First-principles data

RbKTe [P4/nmm]; r2SCAN; crystal density: 3.128 g/cm³; nearest-neighbor distance averaged over all atoms: 3.529 Å; a-axis length: 5.417 Å; c-axis length: 9.123 Å; ⟨dNN⟩ (K site, 4-fold coordination): 3.475 Å
In2BiSe (indium bismuth selenide) [R-3m]; LDA; second-order elastic constant C13: 48.64 GPa; second-order elastic constant C33: 76.69 GPa; second-order elastic constant C44: 31.86 GPa; Voigt-Reuss-Hill Poisson ratio ν_VRH: 0.344; vL (polycrystal): 3.231 km/s; polycrystalline shear wave velocity: 1.574 km/s
HfSe3 [P21/m], -1.5% uniaxial strain along [010]; r2SCAN+D3(BJ); mean atomic volume: 23.4 Å³/atom
Ti2N2O [I4/mmm]; WC (remark: doubtful); mh* (harmonic average over directions): 0.507 m_e
InSb-IV [Cmcm], uniaxial [100] strain of +1.2%; r2SCAN (remark: without LO-TO splitting); maximum zone-center phonon frequency (no LO-TO splitting): 162 1/cm [experimental value: unstrained InSb (F-43m): highest zone-centre phonon = 179.5 cm⁻¹ (300 K, THz-TDS and far-FTIR reflectivity)]
α-NaAlO2 [R-3m]; GAM; strong-absorption onset (α = 10 μm⁻¹): 5.444 eV; spectral reflectance at 589 nm: 7.076 %; refractive index at 589 nm: 1.725; extinction coefficient k at 589 nm: 0.000; refractive index at 193 nm: 1.930; extinction coefficient k at 193 nm: 0.262 [experimental value: NaAlO2 (Pna21): refractive index = 1.566 (at 589 nm)]
W-Mo-Ir-Rh compound WMoIrRh [Pmmm]; PET-OMat-S (machine-learned potential); GH: 155.6 GPa; E_VRH: 397.5 GPa; Voigt-Reuss-Hill Poisson ratio ν_VRH: 0.277; vL (polycrystal): 5.624 km/s; polycrystalline shear wave velocity: 3.122 km/s; Debye temperature derived from elastic moduli: 420.3 K
Zn3PI3 [Pm], uniaxial [100] strain of -2.4%; HSE06; calculated minimum vertical band gap: 3.020 eV
VSn2Se4Te2 [C2/m], on the lattice of VPt2Se4Te2; PBEsol+DMFT; largest lasting magnetic moment of any d shell in the paramagnetic regime: 1.939 Bohr magnetons; highest instantaneous on-site magnetic moment of the d electrons: 2.490 Bohr magnetons; mass enhancement m*/m: 2.769
Lu3AgO6 (lutetium silver oxide) [P-1]; PBEsol (remark: doubtful); average high-frequency dielectric constant: 6.468; n∞ (orientational average): 2.543
ordered Mg0.75Cd0.25S0.25Se0.25Te0.5 [Cm]; vdW-DF2; calculated minimum vertical band gap: 1.256 eV
VNbW2C2 (vanadium niobium tungsten carbide) [Pm]; LDA; electronic density of states near the Fermi level (within about 0.2 eV): 0.445 states/eV per atom